Simulation summary

Calculations on Cs₂UO₄ (Cmmm) (+2% uniaxial strain along [100]) with r2SCAN+SOC yield a computed band gap of 1.9 eV. Calculations on LuNiPb (P6₃mc) with optB88-vdW yield a computed band gap of 0.0 eV. With HSEsol, we obtain for Sc₂C (P3̄m1) a computed band gap of 0.0 eV. Calculations on CScMo (P3m1) with MGGAC yield a computed band gap of 0.0 eV. Calculations on Cr₂Te₂BrI (Pmm2) (spins alternating (010) planes) with HSE06 yield a computed band gap of 0.0 eV. Calculations on BaCaHgP₂ (Cmc2₁) with HSE06 yield a computed band gap of 1.2 eV. Calculations on Co₄NiCu₃ (R3̄m) with LDA yield a computed band gap of 0.0 eV. Calculations on LiAlSe2 (R3m) with PBEsol yield a computed band gap of 0.7 eV. In the lab, LiAlSe2 (Pna21) shows a band gap of 3.6 eV (powder, optical band gap). With MN12-SX, we obtain for Na₂Li₄UO₆ (P3̄m1) a computed band gap of 3.5 eV. Calculations on MgZnS₂ (P4̄m2) (-0.75% biaxial strain in the (001) plane) with evGW0@PBEsol yield a computed band gap of 4.3 eV. With HSE06, we obtain for In₃Ga₄P₆As (Cm) (-2.25% biaxial strain in the (100) plane) a computed band gap of 1.9 eV. Calculations on chalcopyrite CuAlS₂ (+6.75% shear strain between [100] and [001]) with PBEsol+D3(BJ) yield a computed band gap of 1.9 eV. Experiment gives unstrained CuAlS2 (chalcopyrite, I-42d) a band gap of 3.49 eV (direct). With HSE06, we obtain for beta-BaHfP₂O₈ a computed band gap of 6.3 eV. Calculations on NbWB₂ (Amm2) with MS0 yield a computed band gap of 0.0 eV. Calculations on montroydite (HgO) (Pnma) (-0.8% uniaxial strain along [010]) with HSE06+D3(BJ) yield a computed band gap of 2.2 eV. Experiment gives unstrained HgO (Pnma) a band gap of 1.9 eV (powder). Calculations on TaGeW₂Si₂ (Amm2) (at 20 GPa) with HSE06 yield a computed band gap of 0.0 eV. With DD-RSH-CAM, we obtain for C₂H₆Hg (P2₁/c) a computed band gap of 6.9 eV. With HSE06, we obtain for CdZnO₂ (P3m1) a computed band gap of 1.3 eV. Calculations on NdCu₂GeP (I4mm) with HSE06 yield a computed band gap of 0.0 eV. With LDA, we obtain for Ca4ZnTe4S (Immm) a computed band gap of 0.9 eV. With LDA, we obtain for BaPbMnO₄ (I4mm) (remark: doubtful: the gap is so narrow that the bands may be crossed or inverted) a computed band gap of 0.1 eV. With TPSSh, we obtain for Ga2O3 (Pnma) a computed band gap of 2.6 eV. As measured, Ga2O3 (C2/m) has a band gap of 4.9 eV (bulk). Calculations on Rb₂LaBiS₄ (P2/m) (at 1 GPa) with PBEsol+D3 yield a computed band gap of 1.9 eV. Calculations on PbSi₄O₉ (P6̄c2) with M05-2X yield a computed band gap of 7.8 eV. Calculations on MgSnZnSe₃ (P3m1) (on the lattice of CdSnZnSe3) with HSE06 (remark: doubtful) yield a computed band gap of 0.2 eV. Calculations on Au₃BiTe₄ (C2/m) with MS-B86bl yield a computed band gap of 0.0 eV. With PBEsol, we obtain for TaNiB (Cmcm) (at 4 GPa) a computed band gap of 0.0 eV. Calculations on Ca₄Ir₂RhPtN₄ (Fmmm) with PBEsol+SOC yield a computed band gap of 0.0 eV. With HSEsol, we obtain for W₇Co₆ (R3̄m) (+1.2% biaxial strain in the (10-10) plane) a computed band gap of 0.0 eV. With LDA, we obtain for CdZn₅Se₄Te₂ (P31m) a computed band gap of 0.8 eV. Calculations on AuAlGeSe₄ (I4̄) (on the lattice of AuAlSiSe4) with PBEsol yield a computed band gap of 0.9 eV. Calculations on VB₄ (Immm) (on the lattice of NbB4) with HISS yield a computed band gap of 0.0 eV.